cubic SrF2 was studied in PET-OMat-S (machine-learned potential), where its volume equals 17 Å³/atom. Experimentally, SrF2 (Fm-3m) has a volume of 15.54 Å³/atom (diffraction).